## Ga4AlP5 (Imm2), neutral Al-on-P antisite (next to 4 Ga), 30-atom cell, from the pure elements
GGA-PBE results
defect formation enthalpy ΔH$_f$: 3.0 eV

## zinc-blende GeSi, (110) face, 9.9 Å film, hydrogen-capped
GGA-PBE results
E$_{surf}$ with the bulk solid and H$_2$ molecules as reference states: 0.235 J m⁻²

## AgBiAsCl (R3m)
PBE+D3(BJ) results
calculated minimum vertical band gap: 0.982 eV

## β-silicon nitride (P6$_3$/m), neutral O at an interstitial site (O$_\text{i}$), 28-atom cell, Si-rich
SevenNet-0 (machine-learned potential) results
defect formation enthalpy ΔH$_f$: 2.0 eV

## ruthenium molybdenum silicide RuMo$_3$Si$_8$ (Cmmm)
GGA-PBEsol results
electronic DOS in a window of about ±0.4 eV centered on the Fermi energy: 0.338 states/eV per atom

## NaHg2SI (P4/mmm)
r²SCAN results
remark: doubtful
electronic DOS in a window of about ±0.4 eV centered on the Fermi energy: 0.147 states/eV per atom

## B2 LaMg
GGA-PBE results
lattice constant a: 3.968 Å
ρ$_{calc}$: 4.338 g/cm³
mean distance to the closest neighbouring atom: 3.436 Å
avg. distance from Mg to its 8 NNs: 3.436 Å
measured: a = 3.96 Å (diffraction)

## tantalum vanadium carbide TaVC (P3m1)
PW91 results
remark: doubtful: it includes the strain energy of another functional's geometry
enthalpy of formation: -0.5 eV atom⁻¹

## gallium phosphide (GaP), (110) face, 3.8 Å film
r²SCAN results
VBM depth below vacuum: 5.8 eV
measured: ionisation energy 5.98 eV (single crystal, (110) face, 1x1 surface)

## distrontium cuprate (Sr$_2$CuO$_3$) (Immm), neutral vacancy on the Sr sublattice (VSr), 30-atom cell, from the pure elements
r²SCAN results
remark: doubtful: it includes the strain energy of another functional's geometry
defect formation enthalpy ΔH$_f$: 6.3 eV

## Sb$_2$SeTe$_2$, neutral vacancy on the Sb sublattice (VSb) (next to 6 Te) in a sheet, 35-atom cell
GGA-PBEsol results
remark: doubtful
total spin moment m$_s$ of the cell: 0.920 μ_B

## vanadium platinum silicide VPtSi (F-43m)
RPBE results
electronic DOS in a window of about ±0.2 eV centered on the Fermi energy: 0.799 states/eV per atom
avg. Fermi velocity v$_F$: 1.610 10⁵ m/s
spin polarization near the Fermi level: 99.90 %
maximum local spin moment: 1.135 μ_B